Formula	Symmetry	Case	Functional	Remark	Result	measured
NbVSi	Pnma	-	N12	-	DOS within ~0.4 eV of E_F 0.500 states/eV per atom	-
(100)-oriented ordered PbSe₀.₇₅Te₀.₂₅ surface	P2₁/m	10.1 Å slab	HSE06 hybrid DFT	doubtful: the cells may differ in a second way, such as a distortion that only some of them made, so their differences needn't come from the stated change	E_vac − E_CBM 3.31 eV	-
CaBi₂S₄	R3̄m	ultrathin sheet, 2 monolayers	PBEsol+D3(BJ)	-	E_vac − E_CBM 4.95 eV	-
ScPtIn2	I4/mmm	(100) surface, 6.7 Å film	GGA-PBEsol	doubtful	DOS within ~0.2 eV of E_F 0.750 states/eV per atom	-
RhAgF6	R-3	-	GGA-PBEsol	-	DOS within ~0.4 eV of E_F 0.660 states/eV per atom; spin polarisation of the electronic states near the Fermi level -46.97 %; maximum atom-resolved spin moment 0.806 Bohr magnetons	-
(110)-oriented VO₂ surface	I4/m	14.1 Å slab	DFT-LDA	-	WF 5.68 eV	VO2 (P21/c): work function = 4.81 eV
β-CoAl	-	Pb_{Al}, 1 in every 16 substituted	r²SCAN+SOC	-	substitution energy 4.14 eV	-
Pd₆SnTe₂	P31m	Cl_{Te}, 1 in every 12 substituted	r2SCAN meta-GGA	-	DOS within ~0.4 eV of E_F 0.414 states/eV per atom	-
V₅S₈	C2/m	-	r²SCAN+rVV10	-	maximum atom-resolved spin moment 1.928 Bohr magnetons	ordered moment = 1.5 μB (for V, neutron diffraction)
Ba2CuP2O8	-	(001) film, about 13 Å thick, with Se for the outermost O	HSE06 hybrid DFT	-	magnetic moment per atom 0.08 μB/atom	-
K2Li2ZrTe4	C2	Y substituting for Zr, 1 in 4	DD-RSH-CAM	-	calculated largest gap near E_F 2.192 eV; maximum atom-resolved spin moment 0.166 Bohr magnetons	-
Co₂AgAl₄	R3̄m	-	MACE-MPA-0 (machine-learned potential)	-	compression modulus 111 GPa	-
Cu₃AsSe₄	I4̄2m	Cu-site vanadium (site 2 of 2), x_V = 16.7%	BEEF-vdW	-	DOS within ~0.4 eV of E_F 0.354 states/eV per atom	-
TaSn₂S₄Se₂	C2/m	ultrathin sheet, 2 monolayers	mBEEF	-	DOS within ~0.2 eV of E_F 0.194 states/eV per atom	-
ordered RbLiS₀.₅Te₀.₅	P4mm	-	r2SCAN meta-GGA	-	mean atomic volume 28.0 A^3/atom	-
(100)-oriented ordered AlP₀.₆Sb₀.₄ surface	Imm2	4.1 Å slab	r²SCAN+rVV10	-	E_vac − E_CBM 3.65 eV	-